Computed values

formula; space group; system; method; remark; result; experiment
WMnCa₂N₄; No. 31; Ca_Mn⁰ defect, periodic cell with 32 atoms; PBEsol+DMFT; -; "largest long-lived d-shell local moment in the paramagnetic state 4.699 μ_B; max. d-shell μ_inst 4.733 μ_B"; -
Ca₂SnO₄ (calcium orthostannate); No. 55; Sc_Ca defect, substituted fraction x = 1/8; HSE06 hybrid DFT; doubtful: it includes the strain energy of another functional's geometry; substitution energy 0.53 eV; -
Rh₃Ge₂; No. 164; Hᵢ⁰ defect, periodic cell with 30 atoms; optB88-vdW; -; near-Fermi-level density of states (DOS, window half-width ≈ 0.4 eV) 0.278 states/eV per atom; -
mullite-type Al₄Bi₂O₉; -; -; DFT-LDA; -; "calculated maximum bandgap in the neighbourhood of the Fermi energy 2.840 eV; calculated energy of the lowest unoccupied state relative to the highest occupied state 2.840 eV"; -
Co₂Y₅Si; No. 69; Ca_Y defect (5-fold site), substituted fraction x = 1/20; GGA-PBEsol; -; substitution energy 0.56 eV; -
Ti3SiO8; Pm; neutral O vacancy (site 4 of 8), 24-atom cell; optB86b-vdW+U; -; "net spin magnetisation per cell 2 μ_B; largest single-site spin moment (m_max) 0.816 μ_B"; -
NiIr₃; No. 123; -; r2SCAN meta-GGA; -; "unit-cell parameter a 2.704 Å; length of lattice vector c 7.276 Å; ρ 19.82 g/cm^3; average distance from each atom to its closest neighbor 2.609 Å; shortest interatomic contact 2.579 Å"; -
Zn₂CdMgO₄; No. 111; Cd_Zn⁰ defect, periodic cell with 32 atoms; DD-r²SCANH; -; "calculated maximum bandgap in the neighbourhood of the Fermi energy 3.210 eV; calculated energy of the lowest unoccupied state relative to the highest occupied state 3.210 eV"; -
MgS₂; No. 166; (11-20) surface, film thickness 9.8 Å; PET-OMAD-S (machine-learned potential); -; E_surf 0.65 J m-2; -
Cu₂Ru₂NiIr; No. 12; -; GGA-PBEsol; -; "mean Ni–neighbor distance (12 nearest neighbors) 2.599 Å; mean Ru–neighbor distance (12 nearest neighbors) 2.604 Å"; -
SnPd₅Ge; No. 123; Mg_Sn defect, substituted fraction x = 1/4; GGA-PBEsol; -; substitution energy 0.06 eV; -
A15 PtNb₃; No. 223; Cu_Pt defect, substituted fraction x = 1/8; HSE06 hybrid DFT; -; substitution energy 2.15 eV; -
Tl₃OAt; No. 194; (10-10) surface, film thickness 12.4 Å; EV93; -; ionisation energy 4.51 eV; -
MnO₂ (manganese dioxide); No. 227; V_Mn⁰ defect, periodic cell with 24 atoms; r²SCANh; not the ground state; "calculated maximum bandgap in the neighbourhood of the Fermi energy 1.086 eV; calculated energy of the lowest unoccupied state relative to the highest occupied state 0.592 eV; net spin magnetisation per cell 17 μ_B; largest single-site spin moment (m_max) 2.785 μ_B"; undoped MnO2 (P42/mnm): band gap 0.26 eV (powder)
ordered ZnSe₀.₃₇₅Te₀.₆₂₅; No. 8; V_Te⁰ defect (site 5 of 5), periodic cell with 32 atoms; r²SCAN-L; -; "calculated maximum bandgap in the neighbourhood of the Fermi energy 0.609 eV; calculated energy of the lowest unoccupied state relative to the highest occupied state 0.609 eV"; -
ZrPt3Se5Te3; P3m1; -; r²SCAN+rVV10; -; near-Fermi-level density of states (DOS, window half-width ≈ 0.4 eV) 0.316 states/eV per atom; -
CoMn₃; No. 194; Mo_Mn defect, substituted fraction x = 1/18; HSE06 hybrid DFT; -; near-Fermi-level density of states (DOS, window half-width ≈ 0.4 eV) 0.691 states/eV per atom; -
FeMnBaP₂; No. 119; Cl_P defect, substituted fraction x = 1/10; GGA-PBEsol; doubtful; net spin magnetisation per cell 2.032 μ_B; -
Sc4TiAs5; I4/m; -; GGA-PBEsol; -; bulk modulus K 99 GPa; -
ZnPdRh₂Sc₄; No. 166; Rh_Pd⁰ defect, periodic cell with 32 atoms; r2SCAN meta-GGA; -; "avg. 1NN radial relaxation around the defect (+ outward, − inward) -0.029 Å; maximum host-atom displacement 0.030 Å"; -
AuCs₅P₂; No. 166; -; HSE06 hybrid DFT; -; "ρ 4.966 g/cm^3; average distance from each atom to its closest neighbor 3.206 Å; unit-cell parameter a 6.185 Å; length of lattice vector c 27.96 Å; mean shortest distance from P to any other atom 2.408 Å"; -
AlFe₁₄Si; No. 123; V_Fe⁰ defect (site 5 of 5), 32 atoms per supercell, pure elements as reference; r²SCAN+rVV10; doubtful: it includes the strain energy of another functional's geometry; defect formation enthalpy ΔHf 2.01 eV; -
Al₅PtTi; No. 123; -; r²SCAN+SOC; -; near-Fermi-level density of states (DOS, window half-width ≈ 0.4 eV) 0.439 states/eV per atom; -
MgGe₂I₆; No. 12; freestanding sheet, 1-layer-thick film; rVV10; -; formation enthalpy -0.86 eV atom⁻¹; -